Task: estimate the r2SCAN+D3(BJ) result for Sn substituting for Sb in paraelectric SbSI in Pnma (1 in 8).
Answer: a-axis length 8.659 Å, unit cell dimension b 4.059 Å, lattice constant c 10.31 Å, average bond length at the dopant site (3 nearest neighbors) 2.648 Å and ΔV/V (per-atom volumes) 0.272 %

Q: What does DFT (PBE) give for substitutional antimony (SbSi) (site 1 of 3) in open-framework elemental silicon (Si24) (on 1 of 36 sublattice sites)?
A: The a-axis length is 3.916 Å, the unit cell dimension b is 10.76 Å, the lattice constant c is 12.70 Å, the average bond length at the dopant site (4 nearest neighbors) is 2.599 Å and the ΔV/V (per-atom volumes) is 1.435 %.

Q: What does r2SCAN meta-GGA give for aluminum on the nickel site (AlNi) (site 3 of 3) in Rb4Pd3Ni3S8 in C2 (on 1 of 6 sublattice sites)?
A: The a-axis length is 5.884 Å, the unit cell dimension b is 27.55 Å, the lattice constant c is 6.021 Å, the average bond length at the dopant site (4 nearest neighbors) is 2.292 Å and the ΔV/V (per-atom volumes) is 1.171 %.

Q: What does DFT (PBE) give for Ba2ZrRuO6 in C2/m?
A: The a-axis length is 11.03 Å, the unit cell dimension b is 3.303 Å, the lattice constant c is 7.906 Å, the theoretical density is 6.489 g cm⁻³, the average nearest-neighbour interatomic distance is 2.190 Å and the cell angle beta (conventional cell) is 90.59 deg.

Q: What does DFT (PBE) give for TaCuAl2 in Fmmm?
A: The a-axis length is 5.385 Å, the unit cell dimension b is 5.390 Å, the lattice constant c is 8.596 Å, the theoretical density is 7.945 g cm⁻³, the average nearest-neighbour interatomic distance is 2.693 Å and the average distance from Cu to its 12 nearest neighbors is 2.812 Å.

Q: What does DFT (PBEsol) give for Si3GeSn2 in Imm2?
A: The a-axis length is 4.109 Å, the unit cell dimension b is 4.125 Å and the lattice constant c is 17.59 Å.

Task: estimate the DFT (PBEsol) result for BaN2 in C2/c.
Answer: a-axis length 7.059 Å, unit cell dimension b 4.356 Å, lattice constant c 7.169 Å, theoretical density 5.153 g cm⁻³, average nearest-neighbour interatomic distance 1.684 Å and cell angle beta (conventional cell) 104.8 deg
As measured, it has a = 7.171, b = 4.395, c = 7.236 Å (powder X-ray diffraction, on the paper's own axes).

Task: estimate the DFT (PBEsol) result for a (101)-cut slab of RuNiSi4 (approx. thickness: 13 Å, orientation: {111} (parent cubic basis)).
Answer: a-axis length 3.840 Å, unit cell dimension b 6.826 Å, average nearest-neighbour interatomic distance 2.306 Å and thickness between the outermost atoms 10.75 Å

Task: estimate the DFT (PBE) result for CsCl-type caesium hydride.
Answer: a-axis length 3.848 Å
Experiment gives it a = 3.82 Å (powder, 100 K).

Task: estimate the DFT (PBEsol) result for ZnAl3C3 in R3m.
Answer: a-axis length 3.379 Å and lattice constant c 24.75 Å

Q: What does DFT (PBEsol) give for Sn2Si4C3Ge3 in Cm?
A: The a-axis length is 15.84 Å, the unit cell dimension b is 3.479 Å, the lattice constant c is 7.546 Å, the theoretical density is 4.997 g cm⁻³, the average nearest-neighbour interatomic distance is 2.080 Å and the cell angle beta (conventional cell) is 105.2 deg.

Task: estimate the DFT (PBE) result for In substituting for Ge (site 1 of 2) in CdGeAs2 in Amm2 (12.5% In).
Answer: a-axis length 8.486 Å, unit cell dimension b 8.391 Å, lattice constant c 12.15 Å, average bond length at the dopant site (4 nearest neighbors) 2.721 Å and ΔV/V (per-atom volumes) 0.645 %

Q: What does DFT (PBE) give for scandium on the zirconium site (ScZr) in ordered Zr0.25Ti0.75Si in Pm (ε_biaxial = -2.4%, strain plane (100) in the ordered-cell basis, doping level 1/4)?
A: The a-axis length is 5.166 Å, the unit cell dimension b is 3.599 Å, the lattice constant c is 6.514 Å, the average bond length at the dopant site (7 nearest neighbors) is 2.683 Å and the ΔV/V (per-atom volumes) is -0.034 %.

Q: What does r2SCAN meta-GGA give for Ba3Ca in P63/mmc?
A: The a-axis length is 8.743 Å and the lattice constant c is 7.226 Å.

Task: estimate the DFT (PBE) result for Sb substituting for Ge (next to 4 Si) in SnSi2Ge3 in P3m1 (1 in 12).
Answer: a-axis length 4.143 Å, lattice constant c 10.13 Å, average bond length at the dopant site (4 nearest neighbors) 2.660 Å and ΔV/V (per-atom volumes) 2.598 %

Task: estimate the rVV10 result for chromium on the tungsten site (CrW) (site 2 of 2) in W2Mo2S3Se5 in P3m1 (dopant: Cr, 12.5%) (remark: doubtful).
Answer: a-axis length 3.295 Å, lattice constant c 25.72 Å, average bond length at the dopant site (6 nearest neighbors) 2.440 Å and ΔV/V (per-atom volumes) -0.458 %